tetragonal SrTiO3 (space group I4/mcm) by PBE → density 4.998 g/cm³, mean distance to the nearest neighbour 2.111 Å, lattice constant a 5.557 Å, lattice constant c 7.896 Å, mean distance from the Ti site to its 6 nearest neighbours 1.973 Å [experiment: a = 5.507, c = 7.796 Å (50 K); SrTiO3 (Pm-3m): density = 5.123 g/cm³ (298 K)]
MgO<sub>6</sub>Zn<sub>5</sub> (space group P31m) by optB88-vdW → mean electron effective mass 0.18 electron masses
MnTe (manganese telluride) (space group I-4m2) by HSE06 → net magnetic moment 0.00 μB per atom
W2Mo5 (space group C2/m) by optB88-vdW → density of states within about 0.2 eV of the Fermi level 0.579 states/eV per atom
tetragonal lead titanate (space group P4mm), +2.4% uniaxial strain parallel to [001] by GW (G₀W₀@PBE) → computed band gap 3.87 eV
GeBiSbSe4 (space group I-4m2) by SevenNet-0 (machine-learned potential) → formation energy -0.21 eV per atom
Ag<sub>2</sub>BiIPb (space group P3m1) by rev-vdW-DF2 (remark: doubtful: the gap is so narrow that the bands may be inverted) → hole mass (harmonic mean over directions) 0.298 m_e
BiNbO<sub>6</sub>Sr<sub>2</sub> (space group P4/mmm) by SevenNet-l3i5 (machine-learned potential) → volume 15.6 Å³ per atom
CaF<sub>2</sub> (calcium fluoride) (space group Fm-3m), -0.5% uniaxial strain parallel to [001] by GW (G₀W₀@PBE) → computed band gap 10.40 eV [experiment: unstrained CaF2 (Fm-3m): band gap = 12.0 eV (approximate value)]
MnS<sub>3</sub>Sb (space group R-3) by r2SCAN+rVV10 (remark: doubtful: it includes the strain energy of another functional's geometry) → formation energy -0.54 eV per atom
brookite (titanium dioxide), -3% [001] uniaxial strain, lateral dimensions fixed by GFN1-xTB (tight binding) → hole mass (harmonic mean over directions) 3.725 m_e, energy relative to the unstrained cell 7.017 meV/atom, uniaxial stress, positive in tension -8.124 GPa [experiment: unstrained TiO2 (anatase, I41/amd): hole mass = 0.8 m_e]
Mo (molybdenum) (space group Im-3m) by r2SCAN+rVV10 → elastic constant C44 110.2 GPa [experiment: C44 = 110 GPa (bcc, single crystal, 298 K)]
Hf<sub>2</sub>O<sub>6</sub>Ti (space group Immm) by PBEsol (remark: doubtful) → hole mass (harmonic mean over directions) 0.664 m_e
F<sub>4</sub>NaP (space group Cmcm) by r2SCAN → formation energy -2.52 eV per atom
C<sub>2</sub>CuInO<sub>6</sub> (space group R-3) by PBEsol (remark: doubtful: the gap is so narrow that the bands may be inverted) → mean electron effective mass 0.73 electron masses
C<sub>5</sub>Ta<sub>2</sub>TiW<sub>2</sub> (space group I4/mmm) by SevenNet-l3i5 (machine-learned potential) → formation energy -0.40 eV per atom